Within GGA-PBEsol, alpha-BeO (remark: without LO-TO splitting) is found to have a highest Γ-point phonon frequency of 871 cm^-1. Experimentally, it has a highest zone-centre phonon of 1097 cm⁻¹ (bromellite, Raman).

Gd<sub>2</sub>Si<sub>2</sub>O<sub>7</sub> (C2/m) (20 GPa) was studied in PET-OMat-S (machine-learned potential), where its V/N equals 12 Å³ per atom. In the lab, Gd2Si2O7 (P-1) at ambient pressure shows a volume of 12.29 Å³/atom (diffraction).

Within r2SCAN+rVV10, ZrTi<sub>2</sub>S<sub>2</sub>Se<sub>4</sub> (C2/m) is found to have a mean bond length between the Ti site and its 6 nearest neighbours of 2.501 Å.

Within r²SCAN, Ba<sub>2</sub>ZnO<sub>3</sub> (Pnma) is found to have a formation energy from the elements of -2.4 eV/atom.